First-principles data

| Compound | Space group | lab value | Theory | Remark | Result |
|---|---|---|---|---|---|
| Li5Mg2P3 | P-3m1 | - | LAK | - | volume 16.0 Å³/atom |
| tetragonal Bi2O2Se | No. 139 | - | HSE06 hybrid DFT | - | calculated least direct gap 2.21 eV |
| Sr2NiO2Cl2 | I4/mmm | - | r2SCAN meta-GGA | - | density 4.53 g/cm³; energy above competing phases 12 meV/atom; cohesive energy 4.79 eV/atom |
| Ni-diopside (CaNiSi2O6) | - | - | r2SCAN+U | - | energy of formation -2.88 eV/atom |
| monoclinic SrPbLu2O6 | No. 4 | - | r2SCAN meta-GGA | - | net moment 0.00 μB/atom |
| rhombohedral Ti4V3C2N5 | No. 166 | - | r2SCAN meta-GGA | - | net moment 0.00 μB/atom |
| cubic CeNi4Hg | No. 216 | - | DFT (PBE) | - | volume 14.9 Å³/atom |
| CrOCl2 | Immm | - | r2SCAN+U | the magnetic order is undecided | largest atomic moment 1.84 μB; magnetisation 0.31 T; size of the spin polarisation at Fermi level 100 %; lead of parallel spins over the best other order 0.5 meV per magnetic atom |
| rhombohedral YScGe | No. 160 | - | r2SCAN meta-GGA | - | energy of formation -0.49 eV/atom |
| tetragonal SrRh2B2 | No. 139 | SrRh2B2 (Fddd): volume 15.02 Å³/atom (diffraction) | DFT (PBE) | - | volume 16.2 Å³/atom |
| tetragonal RbMn2CuSb2 | No. 139 | - | r2SCAN+rVV10 | - | density 4.99 g/cm³; energy above competing phases 134 meV/atom; cohesive energy 3.12 eV/atom |
| orthorhombic LiYCo2Ni2 | No. 44 | - | r2SCAN meta-GGA | - | energy of formation -0.13 eV/atom |
| rhombohedral VCrFeSb3 | No. 161 | - | r2SCAN meta-GGA | - | volume 20.7 Å³/atom |
| In2Po2Te | Cc | - | r2SCAN+rVV10 | - | volume 37.8 Å³/atom |
| rhombohedral Na2Mn3Cl8 | No. 166 | - | DFT (PBE) | - | largest atomic moment 4.37 μB; magnetisation 0.00 T; lead of parallel spins over the best other order -10 meV per magnetic atom |
| hexagonal KLuS2 | No. 194 | - | r2SCAN meta-GGA | - | bulk modulus 49 GPa |